Computed values

Q: What does r2SCAN meta-GGA give for Mg3 Ni2 Ti1 (Fd-3m)?
A: The average volume per atom is 16.1 Å³/atom.

Task: estimate the r2SCAN meta-GGA result for Ag1 In1 S4 Sn1 (Imma).
Answer: average volume per atom 22.6 Å³/atom

Task: estimate the r2SCAN+U result for MnFeO3 (Ibca).
Answer: average volume per atom 10.5 Å³/atom

Task: estimate the r2SCAN meta-GGA result for Sc6MgNi2 (Immm).
Answer: average volume per atom 20.7 Å³/atom

Q: What does r2SCAN+U give for ilmenite-type CuVO3 (R-3)?
A: The average volume per atom is 10.1 Å³/atom.

Q: What does r2SCAN meta-GGA give for famatinite Cu3SbS4 (I-42m)?
A: The average volume per atom is 19.4 Å³/atom.
As measured, it has a volume of 19.55 Å³/atom (diffraction).

Q: What does r2SCAN meta-GGA give for LaPtCuSn2 (P21/m)?
A: The average volume per atom is 22.1 Å³/atom.

Q: What does r2SCAN meta-GGA give for La1 Mg2 Ni9 (R-3m)?
A: The average volume per atom is 13.4 Å³/atom.

Task: estimate the r2SCAN meta-GGA result for Al1 C1 Hf3 (Pm-3m).
Answer: average volume per atom 17.6 Å³/atom

Q: What does r2SCAN+U give for Mg1 Ni1 O2 (P4/mmm)?
A: The average volume per atom is 9.2 Å³/atom.

Q: What does r2SCAN meta-GGA give for Sc5 Se2 (C2/c)?
A: The average volume per atom is 22.0 Å³/atom.

Task: estimate the r2SCAN meta-GGA result for Cd1 Hg2 S3 (Cc).
Answer: average volume per atom 25.8 Å³/atom

Task: estimate the r2SCAN meta-GGA result for Ti3Zn3N (Fd-3m).
Answer: average volume per atom 13.2 Å³/atom

Task: estimate the DFT (PBEsol) result for Ag4 Ca3 (R-3).
Answer: average volume per atom 23.5 Å³/atom

Task: estimate the HSE06+D3 result for Bi3 In1 Te6 (R3m).
Answer: average volume per atom 31.6 Å³/atom

Task: estimate the r2SCAN meta-GGA result for Al1 Ir1 Y1 (Pnma).
Answer: average volume per atom 19.1 Å³/atom

Q: What does r2SCAN meta-GGA give for Cl1 S1 V1 (I-4m2)?
A: The average volume per atom is 20.2 Å³/atom.

Task: estimate the HSE06 hybrid DFT result for Cd2 S1 Se1 (Pna21).
Answer: average volume per atom 27.2 Å³/atom

Q: What does r2SCAN meta-GGA give for Ba1 Li1 Te3 Y1 (Cmcm)?
A: The average volume per atom is 32.6 Å³/atom.

Task: estimate the r2SCAN meta-GGA result for CdSc2S4 thiospinel.
Answer: average volume per atom 22.3 Å³/atom

Q: What does r2SCAN meta-GGA give for Al2 B1 Fe5 (I4/mcm)?
A: The average volume per atom is 11.4 Å³/atom.

Q: What does revTPSS give for C3 Nb2 Zr1 (Immm)?
A: The average volume per atom is 11.7 Å³/atom.

Q: What does r2SCAN+U give for Ca1 Mn2 O4 (Fddd)?
A: The average volume per atom is 11.8 Å³/atom.
In experiments on Ca1 Mn2 O4 (Pbcm), the volume is 10.89 Å³/atom (293 K, diffraction).

Task: estimate the r2SCAN meta-GGA result for Zr3O (P6322).
Answer: average volume per atom 18.0 Å³/atom
Measurements on Zr3O (R-3c) find a volume of 17.83 Å³/atom (diffraction).